Computed values

Formula & Space group & Case & experimental value & Functional & Remark & Calculated direct band gap [eV] \\
\hline
rock-salt SrS & Fm-3m & on the r2SCAN+rVV10 structure & smallest direct gap 4.83 eV (NaCl structure, 2 K, at X) & HSE06 & - & 3.97 \\
tetragonal CsPb2Br5 & I4/mcm & - & - & MS2 & - & 3.53 \\
barium chromate (BaCrO4) & Pnma & at the r²SCAN equilibrium geometry & band gap 2.63 eV (powder, UV-visible diffuse reflectance) & PBEsol-1/2 & - & 3.73 \\
ZnTe & F-43m & - & band gap 2.25 eV (cubic, 300 K) & HSEsol & - & 2.22 \\
perovskite potassium magnesium trifluoride & - & - & - & revTPSS & - & 7.69 \\
orthorhombic tin monoselenide & Pnma & lattice parameters and atomic positions from r2SCAN+rVV10 & smallest direct gap 1.07 eV (orthorhombic (GeS-type, Pnma), single crystal, 20 K, photoreflectance) & B3LYP & - & 1.85 \\
A-type Pr2O3 & P-3m1 & - & - & PBE0 & 4f levels left out & 6.29 \\
Magnéli phase O9V5 & P-1 & - & band gap 0.2 eV & r2SCAN0 & - & 2.76 \\
clausthalite (lead(II) selenide) & - & lattice parameters and atomic positions from r2SCAN+rVV10 & smallest direct gap 0.29 eV (rocksalt, 300 K, direct) & G0W0@PBE & - & 0.73 \\
Cs2PdSe8 & I4_1/acd & - & - & PBE0 & - & 2.92 \\
orthorhombic lanthanum scandate & - & at the r²SCAN equilibrium geometry & band gap 6.0 eV (onset of optical conductivity) & mBJ & - & 4.57 \\
EuLiPSe4 & Ama2 & - & optical gap 2.0 eV (at an unstated temperature) & BLYP & it relaxed far from the starting structure & 0.22 \\
La2ZrS5 & Pnma & on the r2SCAN structure & - & HSE06 with spin-orbit coupling & - & 1.85 \\
Dy4GaS9Sb & Aea2 & at the r²SCAN equilibrium geometry & band gap 2.58 eV (orthorhombic) & HISS & 4f levels left out & 3.59 \\
rutile magnesium fluoride & - & - & band gap 12.2 eV & PBE0 & - & 10.16 \\
orthorhombic SrPbO3 & Pnma & - & band gap 1.76 eV (optical) & r2SCAN, corrected for spin-orbit coupling & - & 0.98 \\